Calculated properties

| formula | space group | method | result | experimental value |
|---|---|---|---|---|
| K2PtZn | P-3m1 | r2SCAN meta-GGA | net magnetic moment μ 0.00 μB per atom | - |
| wolframite-type gallium orthotantalate | - | r2SCANh | net magnetic moment μ 0.00 μB per atom | - |
| BaEuAl4O8 | P-31m | GGA-PBEsol | ΔE(f → empty bands) in the Hubbard-I limit 3.3 eV | - |
| NiAs-type titanium(II) telluride | - | r2SCAN meta-GGA | enthalpy of formation -0.68 eV atom⁻¹ | - |
| NaAgMnI4 | I-4 | PBEsol+DMFT at 600 K | share of the density of states projected onto magnetic ions at the poorer edge of that gap 6 % | - |
| NiAl2SiO6 | R3 | r2SCAN+U | enthalpy of formation -2.81 eV atom⁻¹ | - |
| SrMnRuP2 | P4/mmm | r2SCAN meta-GGA | net magnetic moment μ 0.00 μB per atom | - |
| Ca2Mo3O8 | R3m | r2SCAN meta-GGA | position of the strongest Raman peak above 50 cm⁻¹ 447 cm-1; Raman scattering efficiency of the strongest peak above 50 cm⁻¹ 1366.2 10⁻⁹ per cm and steradian; combined scattering efficiency of all Raman peaks above 50 cm⁻¹ (longitudinal optical phonons omitted) 7202.6 10⁻⁹ per cm and steradian; integrated intensity of the dominant Raman line normalised to the sum over all lines above 50 cm⁻¹ (LO lines excluded) 19 %; maximum phonon frequency ω_max at the Gamma point (no NAC) 749 cm-1 | - |
| MnNb3O6 | Immm | r2SCAN meta-GGA | enthalpy of formation -2.52 eV atom⁻¹ | - |
| chalcostibite copper antimony disulphide | Pnma | r2SCANh | volume 21.0 Å³/atom | volume = 20.70 Å³/atom (diffraction) |
| CoF4 | P21/c | r2SCAN+U | volume 12.2 Å³/atom | - |
| Tb4AsTe3 | I4/mmm | r2SCAN+rVV10 | enthalpy of formation -1.65 eV atom⁻¹ | - |
| Rb2GeSe3 | C2/m | HSEsol | enthalpy of formation -0.97 eV atom⁻¹ | - |
| Fe2GaF3 | C2 | r2SCAN+U | enthalpy of formation -1.35 eV atom⁻¹ | - |
| K4CoH6 | Im-3m | r2SCAN meta-GGA | density 1.61 g/cc; decomposition energy ΔEd (compound minus competing phases) 85 meV/atom; cohesive energy (E_coh) 2.22 eV atom⁻¹; density of states at the Fermi level 0.23 per eV per atom | - |
| Ba3VO3(BO3) | P-3 | r2SCAN+U | calculated minimum direct band gap 1.35 eV | - |